Within r2SCAN, MnGeO3 (space group C2/c, no. 15) (remark: not the ground state) is found to have a maximum local spin moment of 4.376 Bohr magnetons. In experiments on it, the ordered moment is 4.29 μB (for Mn, 4 K, neutron powder diffraction).
Within HSE12s, Zr2V3Cr (space group R-3m, no. 166) is found to have a DOS near EF (about ±0.4 eV) of 0.790 states/eV per atom.
Within PBEsol, a neutral Cs-site vacancy (V_{Cs}) (9-fold site) in Cs3SnPSe7 (space group P-1, no. 2) (periodic cell with 24 atoms) is found to have a calculated maximum gap around the Fermi energy of 1.280 eV and a calculated gap between the highest occupied and lowest unoccupied levels of 0.073 eV. Experimentally, undoped Cs3SnPSe7 (triclinic, P-1) has a band gap of 2.09 eV.
Within HSE06, Ru substituting for Rh (Ru_{Rh}) (site 2 of 2) in HfNbRh6 (space group P-6m2, no. 187) (1/18 substitution) is found to have a DOS near EF (about ±0.4 eV) of 0.606 states/eV per atom.
A neutral Ba self-interstitial (Ba_{i}) in Ba2MgB2S6 (space group C2/m, no. 12) (33 atoms per supercell, pure elements as reference) was studied in r²SCAN+D4, where its E_form equals -0.64 eV.
Within HSE06, Co substituting for Pd in PdSn5 (space group Fmmm) (1 in 4) is found to have a DOS near EF (about ±0.4 eV) of 0.423 states/eV per atom.
Within HSE06, a (100)-oriented surface of Cd2SSe (space group Pmmn, no. 59) (t_film = 9.7 Å) (remark: doubtful: it includes the strain energy of another functional's geometry) is found to have a surface formation energy of 0.63 J/m2.
Sc2Ni3Si (space group P63/mmc) was studied in r²SCAN+rVV10, where its formation energy equals -0.75 eV atom⁻¹.
Within HSE06, the (11-20) surface of Zr2Nb2C3 (space group R-3m) (8.0 Å film) (remark: doubtful: it includes the strain energy of another functional's geometry) is found to have a surface formation energy of 2.88 J/m2.
BaCrNiAs2 (space group I-4m2, no. 119) was studied in PBEsol+DMFT, where its largest persistent d-electron local moment in the paramagnet equals 1.789 Bohr magnetons and its maximum equal-time d-shell moment equals 2.670 Bohr magnetons.
BaCaGa (space group P4/nmm, no. 129) was studied in r2SCAN, where its DOS near EF (about ±0.4 eV) equals 1.262 states/eV per atom.
Within rev-vdW-DF2, a (110)-oriented surface of ZrTaRu (space group I4mm, no. 107) (t_film = 11.3 Å) is found to have a DOS near EF (about ±0.2 eV) of 0.858 states/eV per atom.
Within HSE06, a (010)-oriented surface of LaSeO3F (space group P21/m, no. 11) (t_film = 3.7 Å) is found to have an ionisation energy of 6.88 eV.
A (010)-oriented surface of Ba2SrSn2Sb4 (space group C2/m, no. 12) (t_film = 8.0 Å) was studied in PBEsol, where its surface formation energy equals 0.49 J/m2.
A neutral Co vacancy in HfCoGe (space group P4/nmm) (24-atom cell, from the pure elements) was studied in r²SCAN-L (remark: doubtful: it includes the strain energy of another functional's geometry), where its E_form equals 1.05 eV.
Ni3InAl2 (space group P4/mmm, no. 123) was studied in r2SCAN, where its formation energy equals -0.49 eV atom⁻¹.
Pd2Sn (space group Pnma, no. 62) was studied in r2SCAN, where its lattice constant a equals 5.703 Å, its b-axis length equals 4.338 Å and its length of lattice vector c equals 8.150 Å. Measurements on it find a = 5.65, b = 4.31, c = 8.12 Å (on the paper's own axes).
A (010)-oriented surface of TiV6Mo5 (space group Cmmm, no. 65) (t_film = 12.9 Å) was studied in HSE06, where its DOS near EF (about ±0.2 eV) equals 0.823 states/eV per atom.
Within r2SCAN, a neutral Sn-on-Ti antisite defect (Sn_{Ti}) (next to 2 Sn and 10 Ti) in Ti8Sn (space group I4/mmm, no. 139) (periodic cell with 27 atoms) is found to have a DOS near EF (about ±0.4 eV) of 1.141 states/eV per atom.
Within PET-OMAD-S (machine-learned potential), the (100) surface of CdBiS2Cl (space group C2/m) (12.7 Å film) is found to have a surface formation energy of 0.43 J/m2.
A (100)-oriented surface of Y2HfGa2 (space group P4/mbm, no. 127) (t_film = 14.5 Å) was studied in HSE12s (remark: doubtful: it includes the strain energy of another functional's geometry), where its surface formation energy equals 1.78 J/m2.
Within HSE06, the (101) surface of KGaPo2 (space group I4/mcm) (5.5 Å film) is found to have a surface formation energy of 0.11 J/m2.
PbSnS2 (space group P4/mmm, no. 123) was studied in SevenNet-0 (machine-learned potential), where its atomic volume equals 26.0 A^3/atom.
ZrInSeS (space group R3m, no. 160) was studied in SCAN+rVV10, where its DOS near EF (about ±0.2 eV) equals 0.470 states/eV per atom and its average Fermi velocity equals 4.585 10⁵ m/s.
Within PBEsol+DMFT, Hg2NiTeO6 (space group R-3, no. 148) (remark: not the ground state) is found to have a largest persistent d-electron local moment in the paramagnet of 1.865 Bohr magnetons and a maximum equal-time d-shell moment of 1.903 Bohr magnetons.
A neutral Ni vacancy in NiAl12 (space group Im-3) (52-atom cell, Ni-rich) was studied in BEEF-vdW, where its E_form equals 1.98 eV.
A (100)-oriented surface of BaY2NiO5 (space group Immm, no. 71) (t_film = 7.5 Å) was studied in r²SCAN+rVV10 (remark: not the ground state; doubtful: it includes the strain energy of another functional's geometry), where its surface formation energy equals 1.50 J/m2.
Within r2SCAN, a (110)-oriented surface of MgSc3Ru2 (space group P4/mmm, no. 123) (t_film = 4.5 Å) (remark: doubtful) is found to have a DOS near EF (about ±0.2 eV) of 0.717 states/eV per atom.
Within WC, the (001) surface of ScPtGe (space group Pnma) (3.7 Å film) is found to have a DOS near EF (about ±0.2 eV) of 0.627 states/eV per atom.
The (010) surface of Ta3W2Mo (space group Cmmm) (6.8 Å film) was studied in r2SCAN, where its surface formation energy equals 3.09 J/m2.
A (001)-oriented surface of NbIrB3 (space group Cmcm, no. 63) (t_film = 4.7 Å) was studied in PET-MAD-S 1.6 (machine-learned potential), where its surface formation energy equals 2.54 J/m2.
HfTi2PtAu2Al3 (space group Amm2, no. 38) was studied in LAK (remark: doubtful: it includes the strain energy of another functional's geometry), where its formation energy equals -0.69 eV atom⁻¹.